- CaO (calcia): DFT (r2SCAN) static relative permittivity 14.0; vs experimental value: static permittivity = 11.8 (283 K, dielectric measurement at 2 MHz)
- tetragonal BrClN2Th2 in P4mm: DFT (r2SCAN) orientationally averaged electronic relative permittivity εr,∞ 5.543, orientationally averaged refractive index in the long-wavelength limit 2.354, linear birefringence (e-ray index minus o-ray index) -0.190
- tetragonal Br5K2Ni in I4mm: DFT (r2SCAN) enthalpy of formation -1.33 eV atom⁻¹
- cubic CoSiTa in F-43m: EV93 electron effective mass m* 1.53 m₀
- TaV4 in I4/m: hybrid DFT (HSE06) theoretical bandgap 0.00 eV
- orthorhombic Ag2BaCaSn2 in Imm2, (100) biaxial strain, ε = -1.5%: DFT-PBEsol (remark: without LO-TO splitting) top zone-centre optical mode 160 cm^-1
- NaSrTeI in R3m: DFT-PBEsol atomic volume 35.7 Å³ per atom
- ZnGeO3 in Amm2, +3% uniaxial strain along [010]: DFT (r2SCAN) lattice constant a 3.002 Å, b-axis lattice constant 5.747 Å, unit cell dimension c 8.329 Å, volumetric mass density 4.298 g/cm3, average nearest-neighbour interatomic distance 1.812 Å, shortest Zn–X distance (X in the first shell) 2.032 Å
- rhombohedral Hg3S2Se in R3m: DFT-PBEsol enthalpy of formation -0.19 eV atom⁻¹
- hexagonal NbAs (niobium monoarsenide) in P-6m2: DFT-PBEsol volumetric mass density 8.134 g/cm3, average nearest-neighbour interatomic distance 2.608 Å, lattice constant a 3.382 Å, unit cell dimension c 3.459 Å, mean As-site bond distance (CN = 6) 2.608 Å; vs experimental value: NbAs (tetragonal, I41md): density = 7.93 g/cm³
- rhombohedral AgGeP in R3m: DFT (r2SCAN) harmonic mean of the directional hole effective masses 0.274 m₀
- orthorhombic CuSc4Sn4Zn3 in Imm2: DFT-PBEsol (remark: without LO-TO splitting) top zone-centre optical mode 237 cm^-1
- tetragonal H2K2Pd in I4/mmm: hybrid DFT (HSE06) theoretical bandgap 1.49 eV
- orthorhombic SrO2 (strontium dioxide) in Immm, under 10 GPa pressure: DFT (LDA) theoretical bandgap 2.20 eV
- trigonal BiCaI6K in P312, (0001) biaxial strain, ε = +1.6%: hybrid DFT (HSE06) theoretical Eg (direct) 3.674 eV
- HfNbRuZn in I4/mmm, +1.12% shear strain between [001] and [110]: DFT (r2SCAN) DOS within ~0.2 eV of EF 0.675 states/eV per atom, E_strain 0.379 meV atom⁻¹, shear stress 0.662 GPa
- orthorhombic MoSe3 (molybdenum triselenide) in Imma: DFT (r2SCAN) volumetric mass density 6.023 g/cm3, average nearest-neighbour interatomic distance 2.487 Å, lattice constant a 7.092 Å, b-axis lattice constant 8.619 Å, unit cell dimension c 6.005 Å, average distance from the Se site to its first coordination shell 2.487 Å
- tetragonal Au2MgMo in P4/mmm: BLYP atomic volume 17.9 Å³ per atom
- trigonal BCIn2Zr4 in P-3m1: vdW-DF3-opt2 DOS within ~0.2 eV of EF 0.490 states/eV per atom
- isoferroplatinum (FePt3), uniaxial [110] strain of +3%, laterally clamped: TPSS (remark: not the ground state) DOS within ~0.2 eV of EF 1.022 states/eV per atom, average Fermi velocity 3.335 10⁵ m/s, degree of spin polarisation around EF -35.37 %, largest atomic spin magnetic moment 3.304 Bohr magnetons; vs experimental value: unstrained FePt3 (Cu3Au type, Pm-3m): ordered moment = 3.3 μB (for Fe, 0 K, saturation moment)
- monoclinic Ge3O14SiY4 in Pm: DFT-PBEsol electron effective mass m* 0.49 m₀
- monoclinic HfPtS8V2 in C2/m: DFT (r2SCAN) speed of sound (longitudinal, polycrystalline) 4.151 km/s, aggregate shear-wave velocity VS 2.388 km/s, Debye temperature from elastic constants 291.2 K
- tetragonal AsCaPPd2 in I4mm: hybrid DFT (HSE06) theoretical bandgap 0.00 eV
- cubic AlMgPtRh in F-43m: DFT (r2SCAN) DOS within ~0.2 eV of EF 0.444 states/eV per atom, average Fermi velocity 4.825 10⁵ m/s, direction-averaged Drude plasma frequency 5.447 eV, (ρλ)_avg over directions 14.23 10⁻¹⁶ Ω m²